DFT results

rSCAN predicts that tetragonal Mg$_2$SSe (P-4m2, tetragonal) (+1.5% biaxial strain in the (100) plane) has a calculated E$_{gap}$ of 3.3 eV.

PBEsol+DMFT predicts that tetragonal AlNi$_2$Pd (P4/mmm, tetragonal) has a largest paramagnetic-state d-shell local moment at long times of 0.225 μB, a highest instantaneous on-site magnetic moment of the d electrons of 1.008 μB and a quasiparticle mass enhancement factor m*/m$_b$ of 1.851.

DFT (r2SCAN) gives tetragonal Al$_3$NiCoRu (P4mm, tetragonal) (+1% biaxial strain in the (001) plane) an E$_{strain}$ of 2.723 meV atom⁻¹ and an average in-plane normal stress (+ tensile, − compressive) of 3.466 GPa.

DFT (LDA) predicts that rock-salt CaO (Fm-3m) has a cell volume per atom of 13 Å³/atom. Experimentally, CaO (Fm-3m) has a volume of 13.97 Å³/atom (293 K, diffraction).

rSCAN predicts that cubic HgCs$_2$Te (Fm-3m, cubic) has a calculated E$_{gap}$ of 2.0 eV.

DFT (r2SCAN) gives trigonal MoTaSe$_2$Te$_2$ (P3m1, trigonal) (+1.6% biaxial strain in the (0001) plane) an average DOS within approximately ±0.2 eV of the Fermi level of 0.484 states/eV per atom.

DFT-PBEsol gives orthorhombic IrVZr (Imma, orthorhombic) (remark: without LO-TO splitting) a highest optical phonon frequency at Γ of 326 cm⁻¹.

PET-OMat-S (machine-learned potential) gives tetragonal ScSi$_2$NbO$_8$ (I-4m2, tetragonal) a frequency of the lowest Γ-point optical mode (negative values denote imaginary frequencies) of 141.2 cm⁻¹, a lattice thermal conductivity (κ$_{xx}$ + κ$_{yy}$ + κ$_{zz}$)/3 at 300 K of 13.31 W m⁻¹ K⁻¹, an in-plane (⊥ c) lattice thermal conductivity at 300 K of 12.30 W m⁻¹ K⁻¹, a c-axis component of the lattice thermal conductivity tensor at 300 K of 15.33 W m⁻¹ K⁻¹ and a lattice thermal conductivity (κ$_{xx}$ + κ$_{yy}$ + κ$_{zz}$)/3 at 300 K with one isotope per element of 13.35 W m⁻¹ K⁻¹.